DFT results

Experimentally, Sr3Ru2O7 (I4/mmm) has a = 3.89, c = 20.552 Å (diffraction). At the GGA-PBE level, Ruddlesden–Popper Sr<sub>3</sub>Ru<sub>2</sub>O<sub>7</sub> (I4/mmm) shows a lattice constant a of 3.971 Å, a lattice constant c of 20.47 Å, a density of 5.934 g/cm³, a mean distance to the nearest neighbour of 2.138 Å, a shortest distance from O to its first shell of neighbours of 1.986 Å and a longest distance from O to its first shell of neighbours of 2.009 Å.
According to PBE+D3(BJ), TaMoS<sub>4</sub> (P-6m2) (under biaxial strain of -2.4% in the (0001) plane) has a lattice constant a of 3.149 Å, a lattice constant c of 12.08 Å, a density of 6.485 g/cm³, a mean distance to the nearest neighbour of 2.416 Å, a shortest distance from Mo to its first shell of neighbours of 2.398 Å and a longest distance from Mo to its first shell of neighbours of 2.398 Å.
According to PBE+D3(BJ), WMoS<sub>2</sub>Se<sub>2</sub> (P-6m2) (ε_[1-100] = -2%, uniaxial) has a lattice constant a of 3.166 Å, a lattice constant c of 12.49 Å, a density of 7.590 g/cm³, a mean distance to the nearest neighbour of 2.452 Å, a shortest distance from S to its first shell of neighbours of 2.404 Å and a longest distance from S to its first shell of neighbours of 2.420 Å.
According to PBE+U, CaNi3Ti4O12 (Im-3) has a lattice constant a of 7.481 Å.